First-principles data

When B2K4LiNaP4 in Cm, #8 (at 3 GPa) is calculated with PBEsol, the calculated band gap is 1.76 eV.

When Cu2RhTi in I4/mmm, #139 (+3% uniaxial strain along [100], other dimensions held) is calculated with PBEsol, the calculated band gap is 0.00 eV.

When S2Se4SnTa2 in P3m1, #156 is calculated with HSE06+D3(BJ), the calculated band gap is 0.00 eV.

We ran HSE06+D3(BJ) on C8H12N4 in P-1, #2 (at 2 GPa) and found that its calculated band gap is 4.67 eV.

We ran HSE06 on Hf2Ag in Cmmm and found that its calculated band gap is 0.00 eV.

We ran optB88-vdW on Ba2CoO2S2Zn in P3m1, #156 (on the lattice of Sr2CoZnO2S2) and found that its calculated band gap is 0.18 eV.

When H3IPb2 in P-3m1, #164 is calculated with LDA, the calculated band gap is 0.00 eV.

When Pb2MgZnS4 in Pm is calculated with HSE06, the calculated band gap is 2.48 eV.

We ran HISS on C8H16N2O8S2 in P-1, #2 (-1.5% uniaxial strain along [001], other dimensions held) and found that its calculated band gap is 5.39 eV.

Measurements on SiO2 (quartz, P3121) find a band gap of 9.0 eV (approximate). When fluorite-type silica in Fm-3m, #225 is calculated with HSE06, the calculated band gap is 3.63 eV.

We ran r²SCAN on AuGa2PdZr2 in P-3m1, #164 (P-3m1 order with 38% unlike pairs) and found that its calculated band gap is 0.00 eV.

When ordered Zr0.5Ti0.5B in P2_1/c, #14 is calculated with PBEsol, the calculated band gap is 0.00 eV.

We ran HISS on TiRhPtCu in Pmmm (at 1.5 GPa) and found that its calculated band gap is 0.00 eV.

When Fe4N3 in I4/mmm, #139 (spins alternating (110) planes) is calculated with HSE06, the calculated band gap is 0.00 eV.

We ran vdW-DF-cx on Se5Ta in Cmcm, #63 (at 4.5 GPa) and found that its calculated band gap is 0.00 eV.

In experiments on unstrained ZnSnO3 (R-3), the band gap is 3.7 eV (powder, optical absorption). When ilmenite-type ZnSnO3 in R-3 (-1% uniaxial strain along [0001]) is calculated with PBE0@PBE, the calculated band gap is 4.04 eV.